orthorhombic Co₃RhCu₄Al₈ in Imm2; r²SCAN; volume: 12.4 Å^3/atom
orthorhombic Pt₂PdB in Cmcm; MACE-MPA-0 (machine-learned potential); volume: 13.6 Å^3/atom
Hf4TeSe3 in C2; PBEsol; volume: 19.8 Å^3/atom
2H-SnS2 in P-3m1; LDA; volume: 21.6 Å^3/atom
orthorhombic NaLiRa₂Ag₂As₄ in C222; PBEsol; volume: 23.6 Å^3/atom
monoclinic CuRu₅Pt₂Zn₂ in C2; r²SCAN; volume: 13.7 Å^3/atom
rhombohedral LaH₂Cl in R3̄m; HSE06+D3; volume: 17.4 Å^3/atom
monoclinic Bi₂OS₂ in C2/m; r²SCAN; volume: 24.2 Å^3/atom
monoclinic Tl₃AsSe₂S in Cm; r²SCAN; volume: 29.4 Å^3/atom
tetragonal GaAl₄N₂P₃ in I4̄m2; PBEsol; volume: 15.7 Å^3/atom
In3Ga2P3Sb2 in Cm; HSE06; volume: 26.7 Å^3/atom
tetragonal K₂InGaTe₄ in I4̄; PBEsol+D3(BJ) (remark: doubtful: it relaxed to a cell whose proportions differ from the given one's by over 8%); volume: 34.2 Å^3/atom
monoclinic Sn₄Zn₄Te₇Se in Cm; rev-vdW-DF2; volume: 30.9 Å^3/atom
V2MoFe in Fm-3m; r²SCAN; volume: 12.8 Å^3/atom
rhombohedral Al₅InPAs₅ in R3; PET-OMAD-S+D3(BJ) (machine-learned potential); volume: 22.6 Å^3/atom
4H-CdBr₂; r²SCAN+D3(BJ); volume: 29.0 Å^3/atom
tetragonal BaNaSF in P4/nmm; PET-MAD-S 1.6 (machine-learned potential); volume: 22.6 Å^3/atom
orthorhombic HfTiGe₂O₈ in Imm2; SevenNet-0 (machine-learned potential); volume: 10.8 Å^3/atom
monoclinic La₃NPBi in P2₁/m; r²SCAN; volume: 31.3 Å^3/atom
triclinic Cs₂Tl₂Te₂S in P1̄; PBEsol; volume: 40.3 Å^3/atom
Hf2CN in I41/amd; PBEsol; volume: 11.8 Å^3/atom
rhombohedral perovskite LaMnO₃; CHGNet 0.3.0 (machine-learned potential); volume: 12.5 Å^3/atom; vs lab value: volume = 11.80 Å³/atom (diffraction)
triclinic Ca₅In in P1̄; HSE06; volume: 38.2 Å^3/atom
orthorhombic Ca₂CdPSb in Cmc2₁; PET-OMAD-S (machine-learned potential); volume: 25.8 Å^3/atom
rhombohedral NaAlSn₂O₆ in R3; r²SCAN; volume: 11.2 Å^3/atom
WPt5Cu4 in P4/mmm; PET-OMat-S (machine-learned potential); volume: 14.2 Å^3/atom
tetragonal Ba₄CuZn in P4/mmm; PET-OMat-S (machine-learned potential); volume: 41.9 Å^3/atom
SnZnSe2 in P63mc; SevenNet-l3i5+D3(BJ) (machine-learned potential); volume: 27.5 Å^3/atom
monoclinic Hf₃Zr₅C₄S₂O₂ in Pm; r²SCAN; volume: 13.9 Å^3/atom
black P; rVV10; volume: 20.4 Å^3/atom; vs lab value: volume = 19.03 Å³/atom (293 K, diffraction)
orthorhombic TiIr₂ in Cmmm; r²SCAN; volume: 14.6 Å^3/atom
monoclinic Au in C2/m; LDA; volume: 16.7 Å^3/atom; vs lab value: Au (Fm-3m): volume = 16.88 Å³/atom (293 K, diffraction)